Calculations on Ag2 S1 Se2 Te1 Y2 (space group Cm) with DFT-PBEsol yield a ΔEf of -1.2 eV per atom. With PET-OMat-S (machine-learned potential), we obtain for Ca2 Ge1 Pd2 Ru2 Si3 (space group C2) a ΔEf of -0.7 eV per atom. With DFT-r2SCAN, we obtain for Bi2 O6 Sr1 Zr1 (space group R3) (6 GPa) a volume change of -6.987 %. Calculations on Al4 In1 P5 (space group R3m) ((0001) in-plane biaxial strain of -0.5%) with DFT-PBEsol yield an E(ε) − E(0) of 0.605 meV atom⁻¹ and a ⟨σ∥⟩ (tension positive) of -0.886 GPa. With TM, we obtain for Cd1 Pd2 Zr1 (space group Fm3̄m) (with the lattice vectors of ZrPd₂In) a calculated Eg of 0.0 eV. Calculations on ZnAl₂O₄ spinel (space group Fd3̄m) (-1.5% (001) biaxial strain, out-of-plane dimension fixed) with DD-PBE0 yield a calculated smallest direct gap of 7.431 eV. Calculations on MgCd2SSe2 (space group Immm) with DFT-HSE06 yield a cell volume per atom of 21 Å³/atom. With DFT-HSE06, we obtain for Al2 O4 Sr1 (space group Pnma) a lowest optical-branch frequency at the BZ center (negative for an imaginary mode) of 99.85 cm^-1. Calculations on Heusler TiCo₂Ge with DFT-r2SCAN yield a density ρ of 8.099 g cm⁻³, a nearest-neighbor distance averaged over all atoms of 2.513 angstrom, an a of 5.804 angstrom and a mean Ge-site bond distance (CN = 8) of 2.513 angstrom. Experimentally, TiCo2Ge (Fm-3m) has a = 5.811 Å (powder XRD). Calculations on Nb1 Rh2 Zn1 (space group P4/mmm) (with the lattice vectors of MoRh₂Zn) with optB86b-vdW yield a calculated Eg of 0.0 eV. Calculations on Ag1 As2 Cu1 Ga4 S4 (space group C222) with DFT (LDA) yield a cell volume per atom of 20 Å³/atom. With MS0, we obtain for Ag2 Mg1 Pd3 (space group P3̄m1) a cell volume per atom of 16 Å³/atom. With DFT-HSE06, we obtain for Al1 As3 In3 Sb1 (space group Pmm2) a ΔEf of -0.4 eV per atom. Calculations on Cd3 Mn3 S2 Se4 (space group P3̄m1) with TM (remark: not the ground state) yield a magnetic moment per atom of 1.2 μ_B/atom. With DFT (LDA), we obtain for Co3 Ni1 Si4 (space group R3) a ΔEf of -0.7 eV per atom. Calculations on D022 TaPt3 (space group I4/mmm) with MACE-MPA-0 (machine-learned potential) yield a lowest optical-branch frequency at the BZ center (negative for an imaginary mode) of 88.95 cm^-1. With HSE12s+SOC, we obtain for Au2 Ba1 Mg1 Zn1 (space group I4̄m2) a calculated Eg of 0.0 eV. Calculations on Cd1 O6 Sn2 Sr1 (space group R3) with r²SCAN+D3(BJ)-ATM yield an orientationally averaged electronic relative permittivity εr,∞ of 3.957, a long-wavelength index of refraction (isotropic average) of 1.989 and a birefringence (ne − no) of -0.055. With DFT-PBEsol, we obtain for cubic BaFeO3 (space group Pm-3m) (+2.4% biaxial strain in the (111) plane, other dimensions held) a density of states N(E) averaged over approximately EF ± 0.2 eV of 0.232 states/eV per atom, a spin polarisation near the Fermi level of -15.96 %, a largest atomic spin magnetic moment of 2.833 μ_B, an E(ε) − E(0) of 16.54 meV atom⁻¹ and a ⟨σ∥⟩ (tension positive) of 8.690 GPa. Calculations on Sn1 Ti3 (space group Pm3̄m) with vdW-DF3-opt1 yield a lowest optical-branch frequency at the BZ center (negative for an imaginary mode) of 160.5 cm^-1. Calculations on Au1 In2 Sb1 Sn2 (space group R3̄m) with DFT-r2SCAN yield a cell volume per atom of 26 Å³/atom. With r²SCAN-L, we obtain for C2 In1 Sc4 Sn1 (space group P6̄m2) a density of states N(E) averaged over approximately EF ± 0.2 eV of 0.334 states/eV per atom. With DFT-HSE06, we obtain for Al1 As1 Hg1 Se1 Te3 (space group P1) a density ρ of 5.556 g cm⁻³, a nearest-neighbor distance averaged over all atoms of 2.540 angstrom, an a of 5.686 angstrom, a unit-cell parameter b of 6.411 angstrom, a lattice constant c of 7.084 angstrom and a mean As-site bond distance (CN = 4) of 2.824 angstrom. Calculations on tetragonal GeO₂ (+3% shear deformation between [001] and [110]) with DFT-r2SCAN yield a nearest-neighbor distance averaged over all atoms of 1.867 angstrom, a shortest bond length from Ge to its first coordination sphere of 1.856 angstrom and a longest Ge–neighbour distance in the first coordination sphere of 1.909 angstrom.